Crystal; Space group; measured; Theory; Result
Co1 Ir6 Mn1; P4/mmm, no. 123; -; r2SCAN; net moment 0.1 μB/atom
B20 iron germanide; P2_13, no. 198; -; r2SCAN; nearest neighbours (Fe–Ge) 2.39 Å
Cr1 Mn2 Nb3; P4/mmm, no. 123; -; r2SCAN; "interband ε2 (0.5 eV) 25; interband ε2 (0.75 eV) 25; interband ε2 (1 eV) 30; interband ε2 (1.25 eV) 29; interband ε2 (1.5 eV) 30; interband ε2 (2 eV) 35"
Fe1 Ga1 Mn1 V1; F-43m, no. 216; Fe1 Ga1 Mn1 V1 (alloy, disordered L2_1-type Heusler, Fe/Mn mixed 50:50, Fm-3m): saturation moment per atom 0.23 μB (5 K, isothermal magnetization); r2SCAN; net moment 1.1 μB/atom